## AlIn2B3N6 (space group P-6, hexagonal)
rev-vdW-DF2 results
theoretical minimum direct band gap: 2.000 eV

## LaY2LuO6 (space group Pm), +6.75% shear strain between [001] and [010]
HSE06@PBE results
theoretical minimum direct band gap: 5.915 eV

## Zr2LaNaO6 (space group P4/mmm, tetragonal)
PBE0@PBE results
theoretical minimum direct band gap: 5.952 eV

## n = 2 Ruddlesden–Popper Ti2Sr3O7
r2SCAN results
theoretical minimum direct band gap: 2.555 eV

## cryolite-type Na3LuF6 (space group P21/c), on the lattice of Na3ScF6
HSE06 results
theoretical minimum direct band gap: 8.842 eV

## Pb2ZrTiO6 (space group P4mm)
HSE06 results
theoretical minimum direct band gap: 4.054 eV

## SnSi2GeSe8 (space group P2, monoclinic)
HSEsol results
theoretical minimum direct band gap: 2.167 eV

## Zr2GeSiO8 (space group I-4, tetragonal)
HSE06@PBE results
theoretical minimum direct band gap: 6.381 eV

## Al2BAs3 (space group P3m1, trigonal)
PBEsol results
theoretical minimum direct band gap: 0.384 eV

## InCd2AgS4 (space group Pmn21, orthorhombic)
TPSS results
theoretical minimum direct band gap: 0.969 eV

## Mo2S3Se (space group P21/m), +0.5% uniaxial strain along [010]
GFN1-xTB (tight binding) results
remark: doubtful: it relaxed to a cell whose proportions differ from the given one's by over 8%
theoretical minimum direct band gap: 1.272 eV

## LaScO3 (lanthanum scandate) (space group P3m1, trigonal)
GW (G0W0 from PBE) results
theoretical minimum direct band gap: 5.458 eV
measured: LaScO3 (Pnma): band gap 6.0 eV (onset of optical conductivity)